crystal, space group, system, functional, remark, result, experiment
Re2Se3Te, Pmn21, -, TPSS, -, DOS within ~0.4 eV of EF 0.742 states/eV per atom, -
AsIn5N2P2, "I-4m2, no. 119", -, PET-OMAD-S (machine-learned potential), -, lowest ω_opt(Γ) (< 0 if imaginary) 40.90 cm-1, -
β-quartz O2Si, -, (0001) in-plane biaxial strain of +3%, DFT (PBE), -, calculated lowest direct band-gap energy E_dir 5.731 eV, "unstrained O2Si (P42/mnm): optical gap = 8.75 eV (single crystal, 290 K, optical absorption threshold)"
Al4As3P, P-43m, -, DFT (PBE), -, reciprocal of the direction-averaged inverse hole effective mass 0.254 m_e; polycrystalline shear modulus in the Voigt-Reuss-Hill approximation 41.52 GPa; isotropic Young's modulus in the Voigt–Reuss–Hill (VRH) scheme 104.2 GPa; elastic tensor component C11 109.0 GPa; elastic tensor component C12 51.93 GPa, -
silver nickel oxide Ag2Ni2O3, "P212121, no. 19", -, PBE+U, -, enthalpy of formation -0.62 eV atom⁻¹, -
ordered Sb0.5As1.5Ga, "Imm2, no. 44", -, DFT (PBE), -, DOS within ~0.2 eV of EF 0.198 states/eV per atom, -
magnesium cadmium zinc oxide Mg2CdZnO4, "I4/mmm, no. 139", -, PBE+D3, -, conduction-band effective mass 0.22 m_e, -
potassium palladium carbide K2PdC2, "P-3m1, no. 164", -, WC, doubtful, reciprocal of the direction-averaged inverse hole effective mass 0.746 m_e, -
Ca2ClFeO3, -, freestanding sheet, DFT (PBE), -, DOS within ~0.2 eV of EF 0.356 states/eV per atom; spin polarization P close to the Fermi level -71.76 %; maximum site-projected spin moment 3.445 Bohr magnetons, -
PbSi2C3, Imm2, -, PET-MAD-S 1.6+D3(BJ) (machine-learned potential), without LO-TO splitting, ω_max(Γ) 864 cm-1, -
wurtzite CdS, "P63mc, no. 186", (0001) in-plane biaxial strain of -1%, GLLB-SC, -, calculated lowest direct band-gap energy E_dir 2.438 eV, unstrained CdS (P63mc): band gap = 2.5 eV (298 K)
Hf2S3Se3Sn, -, freestanding sheet, r2SCAN meta-GGA, -, ionization energy 6.28 eV, -